Computed values

formula, space group, system, measured, theory, remark, result
tetragonal CoAg2Sr2O2Se2, "I4/mmm, #139", -, "ordered moment 3.7 μB (for Co, 5 K, powder neutron diffraction)", r2SCAN meta-GGA, -, elastic stiffness constant C13 45.64 GPa; elastic stiffness constant C33 88.43 GPa; elastic stiffness constant C44 34.33 GPa; largest local spin magnetic moment μ_spin 2.396 Bohr magnetons; VRH Poisson's ratio 0.277; polycrystalline longitudinal sound velocity 4.410 km s⁻¹
Ba2Zn7Cd, P-4m2, -1% uniaxial strain along [110], -, GGA-PBEsol, -, atomic volume 21.9 A^3/atom
tetragonal CoAg8, "I4/mmm, #139", -, -, HSE12, not the ground state, atomic volume 17.3 A^3/atom
tetragonal CuRu2Hf, "P4/mmm, #123", -, -, r2SCAN meta-GGA, -, D(E) averaged from about 0.2 eV below to about 0.2 eV above E_F 1.058 states/eV per atom; mean magnitude of the group velocity on the Fermi surface 3.561 10⁵ m/s
tetragonal AlIn3As2Sb2, "P-4m2, #115", -, -, r2SCAN meta-GGA, -, unit cell dimension a 4.403 Å; lattice parameter c 12.39 Å; mass per unit volume 5.285 g/cc; average nearest-neighbor distance ⟨d_NN⟩ 2.664 Å; smallest first-neighbour distance of indium 2.673 Å; largest In–ligand distance in the first coordination shell 2.793 Å
monoclinic Sn5Co2Y4, "C2/m, #12", -, -, SOGGA11, doubtful: it includes the strain energy of another functional's geometry, E_f -0.79 eV per atom
Ir8Li3ZnGe4, I4/mmm, -, -, HSE06 hybrid DFT, -, atomic volume 13.1 A^3/atom
tetragonal AgCo4Ti5, "P4/mmm, #123", uniaxial strain ∥ [110]: +1%, -, EAM (force field), doubtful: it relaxed to a cell whose proportions differ from the given one's by over 8%, atomic volume 14.9 A^3/atom
cubic Au5La, "F-43m, #216", -, -, r²SCAN+SOC, -, E_f -0.54 eV per atom
tetragonal CuPt4Fe3, "P4/mmm, #123", -, -, DFT-LDA, doubtful: it includes the strain energy of another functional's geometry, E_f -0.15 eV per atom
stannite Cu2ZnGeSe4, I-42m, +2% uniaxial strain along [110], unstrained Cu2ZnGeSe4 (tetragonal): band gap 1.63 eV, HSE06 hybrid DFT, -, computed bandgap energy 0.80 eV
trigonal Ti2VSi3C6, "P3m1, #156", uniaxial strain ∥ [11-20]: -2%, -, r2SCAN meta-GGA, -, unit cell dimension a 3.162 Å; lattice parameter c 15.91 Å; mass per unit volume 3.698 g/cc; average nearest-neighbor distance ⟨d_NN⟩ 1.913 Å; smallest first-neighbour distance of silicon 1.884 Å; largest Si–ligand distance in the first coordination shell 1.922 Å